r2SCAN meta-GGA predicts that a Zn(In) center in In2N3Ti5 in R-3m (1 out of 8) has a cell length a of 3.053 Å, a length of lattice vector c of 49.09 Å, an average distance from the impurity site to the 12 nearest atoms of 2.993 Å and a volume change per atom of -0.885 %. GGA-PBEsol gives a (001)-oriented film of Al3Ga2Zr (~12 Å thick, indexed on the ordered crystal's axes) a cell length a of 5.569 Å, a lattice parameter b of 9.291 Å, a mean NN distance of 2.642 Å and a separation of the outermost nuclei along the surface normal of 10.20 Å. r2SCAN meta-GGA gives ordered PbHf0.5Ti0.5O3 in Cm a cell length a of 5.930 Å, a lattice parameter b of 5.775 Å and a length of lattice vector c of 7.949 Å. r2SCAN meta-GGA gives InMgRh2 in Fm-3m a cell length a of 6.297 Å. r2SCAN+D3(BJ) gives a Zn(Se) center (site 2 of 2) in 3R-GaSe (1 out of 14) a cell length a of 3.786 Å, a length of lattice vector c of 23.69 Å, an average distance from the impurity site to the 3 nearest atoms of 2.438 Å and a volume change per atom of 0.151 %. GGA-PBEsol predicts that Ir2Si2U in I4/mmm has a cell length a of 3.990 Å and a length of lattice vector c of 9.998 Å. HSE06 hybrid DFT gives ordered In0.2Ga0.8As0.2Sb0.8 in Imm2 a cell length a of 4.348 Å, a lattice parameter b of 21.62 Å, a length of lattice vector c of 6.126 Å, a D_calc of 5.513 g/cm3, a mean NN distance of 2.600 Å and a shortest nearest-neighbor distance of 2.476 Å. r2SCAN meta-GGA predicts that a Pt(Sb) center in chalcostibite CuS2Sb in Pnma (1 out of 8) has a cell length a of 6.108 Å, a lattice parameter b of 3.739 Å, a length of lattice vector c of 14.21 Å, an average distance from the impurity site to the 3 nearest atoms of 2.415 Å and a volume change per atom of -3.352 %. In experiments on NaReO4 (I41/a), a = 5.36, c = 11.72 Å (scheelite type) and the density is 5.39 g/cm³ (298 K). r2SCAN meta-GGA gives NaReO4 in I41/a a cell length a of 5.335 Å, a length of lattice vector c of 11.58 Å, a D_calc of 5.506 g/cm3, a mean NN distance of 1.869 Å and a shortest nearest-neighbor distance of 1.745 Å. r2SCAN meta-GGA predicts that an Ag(Mg) center in antifluorite CMg2 (1 out of 16) has a cell length a of 5.432 Å, an average distance from the impurity site to the 4 nearest atoms of 2.455 Å and a volume change per atom of 0.989 %. r2SCAN meta-GGA predicts that CSb2Sc2Y2 in I4/mmm has a cell length a of 4.491 Å and a length of lattice vector c of 15.69 Å. r2SCAN meta-GGA predicts that a Ga(In) center in Ba2InO6Sb in Fm-3m (1 out of 4) has a cell length a of 8.242 Å, an average distance from the impurity site to the 6 nearest atoms of 2.070 Å and a volume change per atom of -1.929 %. r2SCAN meta-GGA predicts that a P(Se) center in antifluorite Na2Se (1 out of 8) has a cell length a of 6.771 Å, an average distance from the impurity site to the 8 nearest atoms of 2.931 Å and a volume change per atom of 0.203 %. In the lab, In3Ni2 (P-3m1) shows a = 4.39, c = 5.3 Å (δ', D5_13). r2SCAN meta-GGA gives In3Ni2 in P-3m1 a cell length a of 4.374 Å, a length of lattice vector c of 5.310 Å, a D_calc of 8.718 g/cm3, a mean NN distance of 2.628 Å and a shortest nearest-neighbor distance of 2.626 Å. HSE06 hybrid DFT gives a S(Se) center in In2MgSe4 in I-42m (x_S = 12.5%) a cell length a of 5.793 Å, a length of lattice vector c of 11.89 Å, an average distance from the impurity site to the 3 nearest atoms of 2.484 Å and a volume change per atom of -1.395 %. HSE06+D3 predicts that Bi2Sb4STe8 in Cm has a cell length a of 20.67 Å, a lattice parameter b of 4.247 Å, a length of lattice vector c of 14.20 Å, a D_calc of 6.747 g/cm3, a mean NN distance of 2.970 Å and a β (conventional cell) of 129.4 degrees. r2SCAN meta-GGA predicts that Pb substituting for Ag in AgCo2GaF8 in Cmmm (1 in 4) (remark: not the ground state) has a cell length a of 6.684 Å, a lattice parameter b of 6.868 Å, a length of lattice vector c of 6.652 Å, an average distance from the impurity site to the 6 nearest atoms of 2.395 Å and a volume change per atom of 1.788 %. GGA-PBEsol predicts that Fr3SeTe in P3 has a cell length a of 9.712 Å and a length of lattice vector c of 5.886 Å. r2SCAN+D3(BJ) predicts that a N(S) center in ordered Hf0.5Ti0.5SSe in C2/m (1 out of 12) has a cell length a of 13.38 Å, a lattice parameter b of 3.566 Å, a length of lattice vector c of 6.191 Å, an average distance from the impurity site to the 3 nearest atoms of 1.997 Å and a volume change per atom of -1.653 %. r2SCAN meta-GGA predicts that Te substituting for Sb (site 1 of 4) in Al6NAsSb4 in C2 (4.17% Te) has a cell length a of 5.783 Å, a lattice parameter b of 17.18 Å, a length of lattice vector c of 5.796 Å, an average distance from the impurity site to the 4 nearest atoms of 2.685 Å and a volume change per atom of 0.170 %. r2SCAN meta-GGA predicts that an In(Mg) center (next to 8 Pt and 4 Zn) in ordered Mg0.75Zn0.25Pt in C2/m (1 out of 12) has a cell length a of 5.846 Å, a lattice parameter b of 5.845 Å, a length of lattice vector c of 7.717 Å, an average distance from the impurity site to the 12 nearest atoms of 2.811 Å and a volume change per atom of 1.120 %. r2SCAN meta-GGA gives Mn substituting for Nb in D022 NbAl3 in I4/mmm (1 in 9) a cell length a of 3.832 Å, a length of lattice vector c of 8.523 Å, an average distance from the impurity site to the 12 nearest atoms of 2.786 Å and a volume change per atom of -0.727 %. r2SCAN meta-GGA predicts that V substituting for W (site 1 of 5) in TaW5Mo in Fmm2 (20% V) has a cell length a of 3.155 Å, a lattice parameter b of 4.507 Å, a length of lattice vector c of 31.00 Å, an average distance from the impurity site to the 8 nearest atoms of 2.688 Å and a volume change per atom of -2.261 %. GGA-PBEsol predicts that a (100) film of Zr4N5 (about 11 Å thick) has a cell length a of 4.445 Å, a lattice parameter b of 7.190 Å, a mean NN distance of 2.099 Å and a separation of the outermost nuclei along the surface normal of 10.05 Å. Experiment gives AlB3CaO7 (Cmme) a = 7.97, b = 11.722, c = 4.374 Å (diffraction, on the paper's own axes). r2SCAN meta-GGA gives johachidolite AlB3CaO7 a cell length a of 7.959 Å, a lattice parameter b of 11.72 Å and a length of lattice vector c of 4.368 Å. r2SCAN meta-GGA gives a Br(Se) center (site 1 of 2) in NiPd3Se6 in R3 (1 out of 24) a cell length a of 6.404 Å, a length of lattice vector c of 16.69 Å, an average distance from the impurity site to the 4 nearest atoms of 2.621 Å and a volume change per atom of 0.581 %. When CCdTi2 (P63/mmc) is measured, a = 3.1, c = 14.41 Å (MAX phase). r2SCAN meta-GGA predicts that CCdTi2 in P63/mmc has a cell length a of 3.092 Å and a length of lattice vector c of 14.46 Å. r2SCAN meta-GGA gives Ag2MgSe4Te in Imma a cell length a of 7.915 Å, a lattice parameter b of 8.049 Å and a length of lattice vector c of 11.26 Å. r2SCAN meta-GGA predicts that BaCO3 in Imm2 has a cell length a of 4.129 Å, a lattice parameter b of 7.193 Å and a length of lattice vector c of 5.411 Å. r2SCAN meta-GGA predicts that a Rb(Cs) center in Cl6Cs2Th in Fm-3m (1 out of 8) has a cell length a of 10.80 Å, an average distance from the impurity site to the 12 nearest atoms of 3.788 Å and a volume change per atom of -0.690 %. r2SCAN+D3(BJ) gives Pt2S3Te in P1 a cell length a of 3.678 Å, a lattice parameter b of 6.322 Å, a length of lattice vector c of 6.321 Å, a D_calc of 8.482 g/cm3, a mean NN distance of 2.433 Å and a mean separation ⟨d⟩ between sulfur and its 3 closest neighbors of 2.422 Å. GGA-PBEsol predicts that As2Co2Mg in Fmmm has a cell length a of 5.562 Å, a lattice parameter b of 5.577 Å, a length of lattice vector c of 9.524 Å, a D_calc of 6.565 g/cm3, a mean NN distance of 2.435 Å and a mean separation ⟨d⟩ between arsenic and its 5 closest neighbors of 2.317 Å.